DFT results

Within TASK, MgO2 (Pa-3) is found to have a calculated band gap of 5.20 eV. In experiments on MgO2 (Pa-3), the optical gap is 4.41 eV (nanostructure, UV-Vis absorption).
Within SevenNet-0 (machine-learned potential), RhAg2CuAl4 (P3m1) is found to have a lowest optical phonon at the zone centre (negative if imaginary) of 10.28 cm⁻¹.
Within HSE, BaAgSbSe3 (P21/m) is found to have a calculated smallest direct gap of 1.347 eV.
Sc2N (I41/amd) was studied in r2SCAN+D3(BJ)-ATM, where its volume equals 15.8 Å³/atom.
Within GGA-PBEsol, Mg2CdZn2S5 (I-4m2) (-1.5% biaxial strain in the (001) plane) is found to have a volume of 21.3 Å³/atom.
Within HSE06+D3, Y2SeSCl2 (Pmm2) is found to have a calculated band gap of 3.56 eV.
Within WC, Ti2IrSi5 (C222) is found to have a density of states within about 0.2 eV of the Fermi level of 0.483 states/eV per atom.
Within GGA-PBEsol, KAlSi (P-6m2) is found to have a bulk modulus of 34 GPa.